First-principles data

When CuSnSb2 (space group #160) is calculated with PET-OMat-S (machine-learned potential), the C44 is 10.68 GPa, the Poisson's ratio (Hill) is 0.381, the aggregate compressional wave velocity V_P is 3.177 km/s, the shear sound speed (polycrystalline) is 1.392 km/s and the Debye temperature from elastic constants is 150.1 K.
We ran rev-vdW-DF2 on ZrNbN2 (space group P4/mmm) (+2% uniaxial strain along [001], other dimensions held) and found that its N(E) within ~0.2 eV of E_F is 0.449 states/eV per atom, its strain energy per atom is 7.605 meV/atom and its uniaxial stress σ (positive in tension) is 10.85 GPa.
We ran DFT (PBE) on Ga3Al4PAs6 (space group #8) (biaxial ε_∥ = +1%, (100) plane) and found that its strain energy per atom is 2.035 meV/atom and its mean in-plane stress σ_∥ (positive = tensile) is 1.445 GPa.
Experiment gives As (Cmce) a band gap of 0.29 eV (quoted from a scanning tunnelling study). We ran r²SCAN+rVV10 on As (space group Cmce) (remark: doubtful: it relaxed to a cell whose proportions differ from the given one's by over 8%) and found that its calculated E_g (direct) is 0.017 eV.
When Ga3AlP2As2 (space group #42) is calculated with DFT (PBE), the energy relative to the ordered Pmm2 structure is 0.746 meV/atom.
We ran r²SCAN+rVV10 on AlBP2 (space group P-3m1) (on the lattice of AlBAs2) and found that its N(E) within ~0.2 eV of E_F is 0.319 states/eV per atom.
When TaNbN2 (space group #156) (-1% uniaxial strain parallel to [11-20]) is calculated with DFT (PBEsol), the avg. transverse strain ε_T is 0.249 %.
When MnGeN2 (space group P3m1) (+2% biaxial strain in the (0001) plane) is calculated with DFT (PBE) (remark: not the ground state), the strain component in the direction normal to (0001) is -0.708 %.